Calculated properties

compound, symmetry, case, theory, remark, result, lab value
rhombohedral MgGa10O16, R3m, -, r2SCAN, -, lattice thermal conductivity along a at 300 K by the Boltzmann equation in r2SCAN 12.60 W/(m K); lattice thermal conductivity along b at 300 K by the Boltzmann equation in r2SCAN 12.60 W/(m K); lattice thermal conductivity along c at 300 K by the Boltzmann equation in r2SCAN 13.63 W/(m K); free path beyond which half of the heat is carried at 300 K by the Boltzmann equation in r2SCAN 100.6 nm; mean lattice thermal conductivity with one isotope of each element at 300 K by the Boltzmann equation in r2SCAN 13.04 W/(m K); share of the heat-carrying phonons' scattering that is by four-phonon collisions at 300 K by the Boltzmann equation in r2SCAN 3.7 %, -
monoclinic Li2Ta3N5 (001), C2/m, -, r2SCAN, -, work function 3.1 eV, -
hexagonal ScPdSn, P-62c, -, r2SCAN, -, formation energy -0.9 eV per atom, -
tetragonal CuGa3As2Se2, P-4m2, -, DD-r²SCANH with spin-orbit coupling, -, calculated band gap 0.8 eV, -
orthorhombic Y5Sb4Te, Immm, -, G0W0@r²SCAN, -, lifetime of electrons at 2 eV by G0W0 7.2 fs; inelastic mean free path of electrons at 2 eV by G0W0 3.2 nm; inelastic mean free path of electrons at 5 eV by G0W0 1.1 nm; lifetime of holes at 2 eV by G0W0 14.9 fs; inelastic mean free path of holes at 2 eV by G0W0 4.9 nm, -
orthorhombic ordered Sc0.5Ga0.5N, Pmc21, -, QSGW with the vertex, -, band gap by QSGW with the vertex 4.21 eV; least direct gap by QSGW with the vertex 4.23 eV, -
monoclinic Mg2ZnS3, Cc, "temperature: 300, mass of: Zn, mass: 24.3", "Boltzmann equation in r²SCAN, with Zn's mass set to 24.3", -, "share of the heat-carrying phonons' scattering that is by four-phonon collisions at 300 K by the Boltzmann equation in r2SCAN, with one element's mass changed 12.3 %; free path beyond which half of the heat is carried at 300 K by the Boltzmann equation in r2SCAN, with one element's mass changed 74.6 nm; lattice thermal conductivity along a at 300 K by the Boltzmann equation in r2SCAN, with one element's mass changed 29.62 W/(m K); lattice thermal conductivity along b at 300 K by the Boltzmann equation in r2SCAN, with one element's mass changed 26.94 W/(m K); lattice thermal conductivity along c at 300 K by the Boltzmann equation in r2SCAN, with one element's mass changed 29.00 W/(m K)", -
rhombohedral CaBi2Te4, R-3m, temperature: 300, HSE06+D3, -, lattice thermal conductivity along c at 300 K by the Boltzmann equation in HSE06 1.73 W/(m K), -
BaZnSbF, P4/nmm, -, r2SCAN, -, volume 24 Å³ per atom, "volume 24.08 Å³/atom (293 K, diffraction)"
double perovskite Ca2NiWO6, -, -, r²SCAN+U, -, density 6.05 g/cm³; energy above competing phases -3 meV/atom, -
monoclinic Ga2AlAsSe3, Cm, -, r2SCAN, -, bulk modulus 44 GPa, -
monoclinic Au4Tl2Si, C2/m, -, r2SCAN, -, shear modulus 12 GPa; Young's modulus 34 GPa, -
Ba3IrN3, P63/m, -, r²SCAN+rVV10, -, largest atomic moment 0.17 μB; magnetisation 0.00 T; size of the spin polarisation at Fermi level 0.00 %; lead of parallel spins over the best other order -22 meV per magnetic atom, -
rhombohedral RaMg2Sb2O8, R-3, -, r2SCAN, -, shear modulus 35 GPa; Young's modulus 86 GPa, -
monoclinic HgTeO4, P2/c, -, "MPB, on r²SCAN with the gap of HSE06", -, shortest wavelength at which a waveguide's dispersion is anomalous 680 nm, -
tetragonal VPd6Al (001), P4/mmm, -, r2SCAN, -, surface energy 1.6 J/m², -
franklinite (ZFO), -, (310)-oriented surface, r2SCAN, -, ionization potential 5.6 eV, -
orthorhombic Fe13Ga3, Amm2, -, r2SCAN, -, ratio of the second-greatest to the greatest of the three principal plasma energies 0.96; share of sunlight that a flat surface absorbs 37 %; transmittance of daylight through a film 10 nm thick 28 %; plasmonic quality −ε1/ε2 at 633 nm 0.23; reflectance at 633 nm 56 %; contrast of the reflectance between polarisations at 633 nm 3 points, -
monoclinic Ba2MgO3, C2/c, -, HSE06, -, net magnetic moment 0.0 μB per atom, -
cubic Mg3NiO4, Pm-3m, -, "r²SCAN+U, at 300 K with vibrations", -, volume at 300 K with vibrations by r2SCAN+U 9.41 Å³ per atom, -
CsZn4As3, P4/mmm, -, r²SCAN+rVV10, -, formation energy -0.4 eV per atom, -
orthorhombic TaNb2In, Cmmm, gap: HSE06, an index that was given by hand, with an index that was given by hand, mask's difference in best focus between two pitches 5.3 nm; thickness for an optical density of 3 at 193 nm 36 nm; contrast of the mask's dense lines 94.7 %; film's refractive index n at 193 nm 2.60, -
triclinic Ag2CdZn3In2S8 (010), P1, -, r2SCAN, -, surface energy 0.4 J/m², -
orthorhombic Ca3Au2Bi, Pnma, -, r²SCAN+rVV10, -, shear modulus 23 GPa; Young's modulus 60 GPa, -
monoclinic NbCo2B, P21/c, "wavelength: 920, thickness: 10", PBEsol, -, least plasma energy over polarisations 2.05 eV; ratio of the second-greatest to the greatest of the three principal plasma energies 0.81; reflectance at 920 nm 61 %; plasmonic quality −ε1/ε2 at 920 nm 0.00; lightness L* 80; redness a* -1, -
Ir3Cu, Pm-3m, -, r2SCAN, -, bulk modulus 311 GPa, -
orthorhombic Nb2Ni5, Ibam, -, r2SCAN, -, net magnetic moment 0.0 μB per atom, -
orthorhombic chromium antimonate, Cmmm, -, r²SCAN+U, without scattering by spins, lattice thermal conductivity along a at 300 K by the Boltzmann equation in r2SCAN+U 45.75 W/(m K); lattice thermal conductivity along b at 300 K by the Boltzmann equation in r2SCAN+U 34.80 W/(m K); lattice thermal conductivity along c at 300 K by the Boltzmann equation in r2SCAN+U 75.59 W/(m K); lattice thermal conductivity in its best direction at 300 K by the Boltzmann equation in r2SCAN+U 75.59 W/(m K); mean lattice thermal conductivity with one isotope of each element at 300 K by the Boltzmann equation in r2SCAN+U 52.81 W/(m K), -
trigonal KSnIO6, P312, -, HSE06, -, net magnetic moment 0.0 μB per atom, -
AgInSiTe4, I-4, -, r²SCAN+rVV10, -, net magnetic moment 0.0 μB per atom, -
cubic IrIn (210), Pm-3m, -, r2SCAN, -, surface energy 1.4 J/m², -
orthorhombic Dy3GaTe2, Immm, -, r2SCAN, -, formation energy -1.3 eV per atom, -